{"compound": "Nb2O7Sr2", "space_group": "P2_1", "method": "HSE06", "computed energy band gap [eV]": 4.30, "expt.": "Nb2O7Sr2 (layered perovskite, Cmc21): band gap = 3.87 eV (powder, UV-vis diffuse reflectance spectroscopy)"}
{"compound": "chalcopyrite In0.5Ga0.5P", "method": "HSE06 with spin-orbit coupling", "computed energy band gap [eV]": 1.94, "expt.": "In0.5Ga0.5P (phase not stated): band gap = 1.8 eV"}
{"compound": "CuGaO2", "space_group": "Pna2_1", "method": "r2SCAN", "computed energy band gap [eV]": 0.55, "expt.": "band gap = 1.47 eV (powder, diffuse reflectance absorption edge)"}
{"compound": "LaRhSn", "space_group": "P-62m", "method": "r2SCAN", "computed energy band gap [eV]": 0.00, "expt.": "band gap = 0 eV (a metal, no gap)"}
{"compound": "α-Fe2O3", "method": "HSE06", "computed energy band gap [eV]": 3.42, "expt.": "band gap = 2.1 eV (α, corundum type)"}
{"compound": "AlN2Ta", "space_group": "P6_3mc", "method": "r2SCAN", "computed energy band gap [eV]": 0.81}
{"compound": "GdO16RbSn12Sr2", "space_group": "P1", "method": "r2SCAN", "computed energy band gap [eV]": 1.77}
{"compound": "GdK5O4", "space_group": "Pmmn", "method": "HSE06", "computed energy band gap [eV]": 3.46}
{"compound": "WSeS", "space_group": "P-3m1", "method": "HSE06", "computed energy band gap [eV]": 1.41, "expt.": "WSeS (P3m1): optical gap = 1.9 eV (film, 1 layer, 0 K, photoluminescence)"}
{"compound": "Nb4Sn2C3", "space_group": "P-3m1", "method": "r²SCAN+rVV10", "computed energy band gap [eV]": 0.00}
{"compound": "ordered Ta0.75Nb0.25O5As", "space_group": "P2_1", "method": "an optimally tuned hybrid with spin-orbit coupling", "computed energy band gap [eV]": 5.57}
{"compound": "ordered Cd0.25Zn0.75O", "space_group": "Pmn2_1", "method": "HSE06", "computed energy band gap [eV]": 1.99, "expt.": "Cd0.25Zn0.75O (alloy, P63mc): band gap = 2.46 eV (film, near-band-edge luminescence)"}
{"compound": "VFeOsAl", "space_group": "F-43m", "method": "r2SCAN", "computed energy band gap [eV]": 0.00}
{"compound": "CSi", "space_group": "P6_3mc", "method": "HSE06+D3", "computed energy band gap [eV]": 3.29, "expt.": "CSi (3C): band gap = 2.3 eV (indirect; same value listed for 0 K and room temperature)"}
{"compound": "CaCs2P2S6", "space_group": "P2_1/c", "method": "r²SCAN+rVV10", "computed energy band gap [eV]": 3.33}
{"compound": "O3W", "space_group": "P2_1/c", "method": "HSE06", "computed energy band gap [eV]": 3.11, "expt.": "O3W (monoclinic I (γ), P21/c): band gap = 2.71 eV (quasi-cubic-like crystals, nearly equal {002}, {200}, {020} facets)"}
{"compound": "CaSe", "space_group": "P63/mmc", "method": "HSE06", "computed energy band gap [eV]": 2.77, "expt.": "CaSe (NaCl type, Fm-3m): band gap = 3.85 eV (single crystal, 2 K, indirect, X conduction band to Gamma valence band)"}
{"compound": "O4PbZr", "space_group": "P2/c", "method": "r²SCANh", "computed energy band gap [eV]": 3.23}
{"compound": "BiGdO3", "space_group": "R-3", "method": "HSE06", "computed energy band gap [eV]": 3.89, "expt.": "BiGdO3 (fluorite-type cubic, Fm-3m): band gap = 2.25 eV (powder, UV-Vis diffuse reflectance)"}
{"compound": "AgIn4Mg4SnTe12", "space_group": "C2", "method": "r²SCAN+rVV10", "computed energy band gap [eV]": 0.00}
{"compound": "Ba6Mg2MnMo2O18Sn", "space_group": "Immm", "method": "r2SCAN", "computed energy band gap [eV]": 1.85}
{"compound": "GeSi5", "space_group": "Cmc2_1", "method": "HSE06+D3", "computed energy band gap [eV]": 0.88}
{"compound": "PuCl5", "space_group": "C2/c", "method": "r²SCAN+rVV10", "computed energy band gap [eV]": 0.95}
{"compound": "3R-GaSe", "method": "HSE06+D3", "computed energy band gap [eV]": 1.74, "expt.": "band gap = 2.1 eV (Photoluminescence)"}
{"compound": "GaH2O4Tl", "space_group": "P2_1/m", "method": "HSE06+D3", "computed energy band gap [eV]": 2.68}
{"compound": "Ba2Ge3Si", "space_group": "Pnma", "method": "r²SCAN+rVV10", "computed energy band gap [eV]": 0.85}
{"compound": "AgH2O4V", "space_group": "C2/c", "method": "HSE06", "computed energy band gap [eV]": 3.30}
{"compound": "HfNH", "space_group": "Pnma", "method": "HSE06", "computed energy band gap [eV]": 1.88}
{"compound": "Cu2La2Rh", "space_group": "Cmcm", "method": "r2SCAN", "computed energy band gap [eV]": 0.00}
{"compound": "GeHf2S4Se", "space_group": "R3m", "method": "HSE06", "computed energy band gap [eV]": 1.01}
{"compound": "BeSe8Zn7", "space_group": "F-43m", "method": "HSE06", "computed energy band gap [eV]": 2.72}
{"compound": "Hg3S2Se", "space_group": "Cc", "method": "HSE06", "computed energy band gap [eV]": 0.17}